Ga<sub>8</sub>ScSr (space group C2/m, no. 12) / PET-OMat-S (machine-learned potential) (remark: without LO-TO splitting) / highest zone-center phonon frequency 237 cm-1
zinc-blende CdTe (space group F-43m) / r²SCAN (remark: without LO-TO splitting) / highest zone-center phonon frequency 137 cm-1; vs lab value: highest zone-centre phonon 141 cm⁻¹ (Raman scattering)
Hf<sub>2</sub>SrBaO<sub>6</sub> (space group Imm2, no. 44) / MACE-MPA-0+D3(BJ) (machine-learned potential) (remark: without LO-TO splitting) / highest zone-center phonon frequency 786 cm-1
WS<sub>2</sub> (space group P6<sub>3</sub>/mmc, no. 194), P = 1 GPa / PBE+D3(BJ) (remark: without LO-TO splitting) / highest zone-center phonon frequency 441 cm-1; vs lab value: WS2 (P63/mmc) at ambient pressure: highest zone-centre phonon 438.3 cm⁻¹ (powder, 300 K, infrared reflectance)
Cd3ZnTe4 (space group Pm) / Stillinger-Weber (force field) (remark: without LO-TO splitting) / highest zone-center phonon frequency 255 cm-1
PtFeLu (space group Imma, no. 74) / PET-OMat-S (machine-learned potential) (remark: without LO-TO splitting) / highest zone-center phonon frequency 271 cm-1
HgZnSTe (space group R3m, no. 160) / PET-OMAD-S (machine-learned potential) (remark: without LO-TO splitting) / highest zone-center phonon frequency 288 cm-1
GaAl2BN4 (space group P3m1) / MACE-MPA-0 (machine-learned potential) (remark: without LO-TO splitting) / highest zone-center phonon frequency 1022 cm-1